Simulation summary

Formula; Symmetry; Case; Functional; V/N [Å³/atom]; measured
K2CaCd2Te4; C2/m; -; MACE-MPA-0+D3(BJ) (machine-learned potential); 33.6; -
trigonal Ga2Al4N3As3; P3m1, #156; -; r2SCAN meta-GGA; 16.2; -
triclinic HfTiZr2O2; P1, #1; -; DFT (PBEsol); 14.6; -
cubic NaAg3HfTe4; P-43m, #215; +1.6% strain applied along the [001] axis; r2SCAN meta-GGA; 32.7; -
Cu2Sb-type MnAlGe; P4/nmm, #129; +0.5% strain applied along the [100] axis; DFT (PBEsol); 14.4; unstrained MnAlGe (P4/nmm): volume 15.15 Å³/atom (diffraction)
β-quartz SiO2; -; -; PET-OMat-S+D3(BJ) (machine-learned potential); 13.8; volume 13.23 Å³/atom (diffraction)
tetragonal Nb2MoRu4Ag; P4/mmm, #123; -1% biaxial strain parallel to (001); r2SCAN meta-GGA; 15.3; -
rock-salt ZrN; Fm-3m, #225; -; DFT (PBEsol); 11.8; volume 11.99 Å³/atom (diffraction)
monoclinic BaTi2O5; C2/m, #12; at 12 gigapascals; MACE-MPA-0 (machine-learned potential); 12.1; BaTi2O5 (C2/m) at ambient pressure: volume 12.68 Å³/atom (diffraction)
WNi4Al3; I4/mmm; -; DFT (PBEsol); 12.3; -
rhombohedral Sr2CuO2I; R-3m, #166; -0.8% biaxial strain parallel to (0001); DFT (PBEsol); 23.0; -
tetragonal Re2Co2Pd2GaAl; P-4m2, #115; -; DFT (PBEsol); 13.2; -